Computed values

With SevenNet-0 (machine-learned potential), we obtain for MgMn2Se4 (Fd-3m, No. 227) a shear modulus (Hill average) of 15.33 GPa, a Young's modulus (Hill average) of 41.78 GPa, an elastic constant C11 of 63.87 GPa, an elastic constant C12 of 44.11 GPa, an elastic constant C44 of 20.58 GPa and a Poisson's ratio (Hill average) of 0.363.

Calculations on CNNbTa (R3m, No. 160) with PET-MAD-S 1.6 (machine-learned potential) yield an energy of formation of -0.98 eV per atom.

Calculations on fcc molybdenum with CHGNet 0.3.0 (machine-learned potential) (remark: doubtful: the cell is unstable against strain in DFT) yield an elastic constant C11 of 164.8 GPa, an elastic constant C12 of 234.9 GPa and an elastic constant C44 of 9.36 GPa.

With revTPSS, we obtain for CGe3 (P3m1, No. 156) (remark: doubtful: it includes the strain energy of another functional's geometry) an energy of formation of 0.51 eV per atom.

Calculations on S7SeZn8 (P3m1, No. 156) with SevenNet-l3i5 (machine-learned potential) yield an energy of formation of -0.80 eV per atom.

Calculations on C14 Laves phase Fe2Nb (P63/mmc, No. 194) with MEAM (force field) yield a volume of 13.6 Å³ per atom.

With LDA, we obtain for CdMgO4Zn2 (P3m1, No. 156) (under biaxial strain of -1% in the (0001) plane) (remark: doubtful: the gap is so narrow that the bands may be inverted) a mean electron mass of 0.11 electron masses.

With PET-OMat-S (machine-learned potential), we obtain for Cd7Se8Zn (P3m1, No. 156) a shear modulus (Hill average) of 15.85 GPa, a Young's modulus (Hill average) of 42.61 GPa, an elastic constant C11 of 66.31 GPa, an elastic constant C12 of 37.03 GPa, an elastic constant C13 of 31.23 GPa and an elastic constant C33 of 78.11 GPa.

With PBEsol, we obtain for 2H-gallium antimonide (remark: without LO-TO splitting) a top optical phonon of 223 cm⁻¹. Experiment gives GaSb (F-43m) a highest zone-centre phonon of 226 cm⁻¹ (by Raman scattering, on a bulk sample).

With LDA, we obtain for Sn3GeO8 (Pmmm) (-1% biaxial strain in the (001) plane) a hole mass (harmonic mean over directions) of 1.547 m_e.

With PBE, we obtain for magnesium tin nitride (P3m1, No. 156) a shear modulus (Hill average) of 57.03 GPa, a Young's modulus (Hill average) of 146.6 GPa, an elastic constant C11 of 205.2 GPa, an elastic constant C12 of 85.63 GPa, an elastic constant C13 of 63.01 GPa and an elastic constant C33 of 194.0 GPa.

With PBE+D3(BJ), we obtain for MgCd2ZnTe4 (Cm) a hole mass (harmonic mean over directions) of 0.260 m_e.